[rigid-ion Morse (force field)] rutile SnO2 [P42/mnm], -0.8% uniaxial strain along [001]: V/N = 11.9 A^3/atom; vs lab value: unstrained SnO2 (P42/mnm): volume 11.91 Å³/atom (diffraction)
[EAM (force field)] Ni₃PdCo₃Fe [No. 115], -1.2% axial strain in the [001] direction: V/N = 11.6 A^3/atom
[rigid-ion Morse (force field)] manganese(II) oxide [No. 119] (remark: doubtful): V/N = 14.0 A^3/atom; vs lab value: MnO (Fm-3m): volume 10.97 Å³/atom (diffraction)
[SevenNet-0 (machine-learned potential)] W3Co3GeSi2 [P-62m]: V/N = 13.1 A^3/atom
[DFT (PBEsol)] NiTi₂HfSi₄ [No. 6]: V/N = 14.8 A^3/atom
[PET-OMat-S (machine-learned potential)] GaInNAs [No. 6], -1% axial strain in the [010] direction: V/N = 19.3 A^3/atom
[DFT (PBE)] CrAgCs₂Cl₆ [No. 164]: V/N = 31.3 A^3/atom
[DFT (PBEsol)] C36 Co₂Nb [No. 194], +0.8% axial strain in the [11̄00] direction: V/N = 12.2 A^3/atom; vs lab value: unstrained Co2Nb (Fd-3m): volume 12.95 Å³/atom (diffraction)
[PET-OMat-S (machine-learned potential)] ScSrB₄C₄ [No. 83], -1% axial strain in the [110] direction: V/N = 10.5 A^3/atom
[DFT (PBEsol)] Pb₃Si₅C₄ [No. 156]: V/N = 17.0 A^3/atom
[DFT (r2SCAN)] Cr₂SbTe [No. 187], (0001) plane strained biaxially by -2.4%: V/N = 21.8 A^3/atom
[GFN1-xTB (tight binding)] gallium phosphide [No. 194], under 1.5 GPa pressure: V/N = 27.0 A^3/atom; vs lab value: GaP (F-43m) at ambient pressure: volume 20.24 Å³/atom (diffraction)